Calculated properties

crystal	symmetry	system	theory	result	expt.
monoclinic In$_6$As$_5$Sb	Pm	Cd$_{\mathrm{In}}$ (site 3 of 6), 16.7% Cd	DFT (PBE)	lattice constant a 7.683 Å; lattice constant b 4.381 Å; lattice constant c 10.88 Å; mean distance from the doped site to its 4 nearest neighbours 2.676 Å; change in volume per atom -0.598 %	-
WNbS$_4$	-	2D form	DFT (PBEsol)	lattice constant a 3.235 Å; lattice constant b 5.617 Å; height between the outermost atoms 3.126 Å	-
trigonal ordered In$_{0.75}$Ga$_{0.25}$Se$_{0.5}$S$_{0.5}$	P3m1	-	PBE+D3(BJ)	lattice constant a 3.884 Å; lattice constant c 16.41 Å; density 4.931 g/cm³; mean distance to the nearest neighbour 2.552 Å; mean distance from S to its 3 nearest neighbours 2.535 Å	-
Ga4TeSe3	P3m1	Zn substituting for Ga (site 2 of 4), 1 in 16	PBE+D3(BJ)	lattice constant a 3.862 Å; lattice constant c 15.85 Å; mean distance from the doped site to its 4 nearest neighbours 2.456 Å; change in volume per atom -1.246 %	-
monoclinic ordered GeSb$_2$S$_{1.5}$Te$_{2.5}$	Pm	-	rev-vdW-DF2	lattice constant a 6.986 Å; lattice constant b 4.129 Å; lattice constant c 14.04 Å; density 5.728 g/cm³; mean distance to the nearest neighbour 2.787 Å; β of the conventional cell 102.0 °	-
monoclinic ordered CsGeCl$_{1.5}$Br$_{1.5}$	Cm	-	DFT (PBEsol)	lattice constant a 7.664 Å; lattice constant b 7.647 Å; lattice constant c 10.90 Å	-
C14 Os$_2$Y	P6$_3$/mmc	-	DFT (PBEsol)	lattice constant a 5.251 Å; lattice constant c 8.805 Å	a = 5.307, c = 8.79 Å (hexagonal Laves C14, MgZn2-type, 300 K, powder XRD)
TiZrO4	I-4m2	-	DFT (PBEsol)	lattice constant a 3.884 Å; lattice constant c 10.13 Å; density 4.412 g/cm³; mean distance to the nearest neighbour 1.978 Å; mean distance from Ti to its 6 nearest neighbours 1.972 Å	TiZrO4 (orthorhombic, Pbcn): density 5.15 g/cm³ (theoretical density from unit cell)